Computed values

[PET-OMAD-S (machine-learned potential)] CdSnP2 (space group No. 160): ΔEf = -0.02 eV/atom; vs experimental value: CdSnP2 (I-42d): formation enthalpy -89.8 kJ/mol, or -0.233 eV/atom
[r²SCAN+SOC] NbTi4N5 (space group No. 166) (remark: doubtful: it includes the strain energy of another functional's geometry): ΔEf = -1.79 eV/atom
[r²SCAN+D3(BJ)] Al2NP (space group No. 187): ΔEf = 0.08 eV/atom
[r²SCAN+rVV10] CdSnO2 (space group No. 99): ΔEf = -1.17 eV/atom
[r²SCAN] Ag9InAuBi (space group No. 156) (remark: doubtful: it includes the strain energy of another functional's geometry): ΔEf = 0.01 eV/atom
[DFT-LDA] SnZn3O4 (space group No. 8) (remark: doubtful: it includes the strain energy of another functional's geometry): ΔEf = -1.41 eV/atom
[PBE+D2] ZrS2 (space group No. 194) (remark: doubtful: it includes the strain energy of another functional's geometry): ΔEf = -1.37 eV/atom; vs experimental value: ZrS2 (hexagonal, P-3m1): formation enthalpy -577.4 kJ/mol (298 K)
[SevenNet-0 (machine-learned potential)] B2 TiRu (space group No. 221): ΔEf = -0.79 eV/atom; vs experimental value: formation enthalpy -154 kJ/mol (by calorimetry)
[GGA-PBE] Pb2SeTe (space group C2/m), C2/m order (remark: doubtful: it includes the strain energy of another functional's geometry): ΔEf = -0.45 eV/atom
[PBE+U] FeNb2VO8 (space group Imm2): ΔEf = -2.65 eV/atom
[RPBE] Ba2LaTaO6 (space group No. 148) (remark: doubtful: it includes the strain energy of another functional's geometry): ΔEf = -2.93 eV/atom
[LAK] Au2Ga (space group No. 139): ΔEf = -0.01 eV/atom
[SevenNet-0 (machine-learned potential)] CuBiSe2 (space group R3m): ΔEf = -0.18 eV/atom; vs experimental value: CuBiSe2 (phase not stated): formation enthalpy -0.2744 eV/atom (298 K, EMF)
[DFT-LDA] Sc2GaAlN4 (space group No. 12): ΔEf = -1.65 eV/atom
[SCAN] Hf3GeSn2 (space group No. 187) (remark: doubtful: it includes the strain energy of another functional's geometry): ΔEf = -0.23 eV/atom
[PET-OMat-S (machine-learned potential)] NiCuAl5 (space group R3m): ΔEf = -0.15 eV/atom
[AM05] ordered Si0.5Sn0.5 (space group No. 8): ΔEf = 0.13 eV/atom
[r²SCAN+D3(BJ)] cubic CdS (space group No. 216): ΔEf = -0.84 eV/atom; vs experimental value: formation enthalpy -148 kJ/mol (give or take 0.022, at 298 K, by oxide melt solution calorimetry)
[r²SCAN+D3(BJ)] TlGaSeTe (space group No. 156) (remark: doubtful: it includes the strain energy of another functional's geometry): ΔEf = -0.30 eV/atom
[DFT-LDA] Hg3Zn3TeS2Se3 (space group No. 157): ΔEf = -0.40 eV/atom
[PET-OMat-S (machine-learned potential)] Co2PdNi (space group No. 47): ΔEf = 0.05 eV/atom
[r²SCAN] Pt3PdGeSi3 (space group No. 6): ΔEf = -0.61 eV/atom
[PET-OMat-S (machine-learned potential)] MnFePd3Ni3 (space group No. 25): ΔEf = -0.11 eV/atom
[GGA-PBEsol] ZrTiN2 (space group R-3m): ΔEf = -1.92 eV/atom